First-principles data

| Formula | Symmetry | Case | Method | Volume [Å³ per atom] | lab value |
|---|---|---|---|---|---|
| BaZn4As2 | Cmmm | no spin | r2SCAN | 20.4 | - |
| Th3B2C3 | P2/m | - | PBEsol | 15.4 | - |
| Rb2Sr2W3O12 | C2 | - | r2SCAN | 22.9 | - |
| NiLiSb | F-43m | - | PBEsol | 16.5 | - |
| ScHgRbTe3 | Cmcm | - | r2SCAN | 34.3 | - |
| TlAgTa2O6 | Imm2 | - | r2SCAN | 14.7 | - |
| niobium dioxide chloride (NbO2Cl) | Ama2 | - | optB86b-vdW | 18.4 | - |
| AuRbTe | Pmma | - | r²SCAN+rVV10 | 35.4 | volume 36.20 Å³/atom (diffraction) |